Hf3SSe5 (Cm); PBE+D3(BJ) (remark: doubtful); electron effective mass: 0.43 m_0
MgIn2TiN4 (P-6m2); DFT-PBEsol; electron effective mass: 0.81 m_0
WSSe (R3m), two-dimensional structure, thickness 1 layer; LAK (remark: doubtful); electron effective mass: 0.35 m_0
CsPbI2Cl (P4/mmm); PBE+D3(BJ); electron effective mass: 0.17 m_0
monoclinic germanium monoarsenide, two-dimensional structure, 2L; rev-vdW-DF2; electron effective mass: 0.13 m_0
RbK5F6 (C2/m); DFT-PBEsol; electron effective mass: 0.52 m_0
Mg2Cd4Te5S (Cm); PBE+D3(BJ); electron effective mass: 0.10 m_0
BiSb5Te9 (Cm), sheet, 1 layer; r2SCAN+D3(BJ); electron effective mass: 0.11 m_0
LiAuI4 (P21/c); PBE+D3(BJ); electron effective mass: 0.61 m_0
sphalerite zinc telluride; PBE+D3; electron effective mass: 0.08 m_0 [experimental value: electron mass = 0.13 m_e]
SnSSe (P3m1), two-dimensional structure, 3L; DFT (LDA); electron effective mass: 0.36 m_0
Na3Li5Se4 (P-43m); PBE+D3; electron effective mass: 0.27 m_0